wurtzite magnesium selenide (10-10) surface in P6₃mc, 14.6 Å thick layer
functional: RPBE+D3
electron affinity: 3.54 eV

Mo3SeS5, sheet
functional: PBEsol
remark: doubtful
electron affinity: 4.39 eV

zinc-blende ZnSe in F-43m, (110) surface, 6.0 Å film
functional: PBE
electron affinity: 3.59 eV
observed: electron affinity = 4.12 eV ((110) face, photoemission ionisation energy minus band gap)

Ga3P2As in Imm2, (010) surface, 11.7 Å film
functional: HSE06@PBE
electron affinity: 3.96 eV

WSSe in Pm, sheet, 3 layers
functional: PBE
remark: doubtful
electron affinity: 3.29 eV

CdPSe₃ in R-3, sheet, layer count 2
functional: PBE0@PBE
electron affinity: 3.80 eV

rock-salt barium monotelluride (110) surface, 7.4 Å thick layer
functional: PBEsol
electron affinity: 2.75 eV
observed: BaTe (cubic, Fm-3m): electron affinity = 1.43 eV (298 K)

InAl2P3 in P3m1, (11-20) surface, 5.9 Å film
functional: PBEsol
electron affinity: 5.02 eV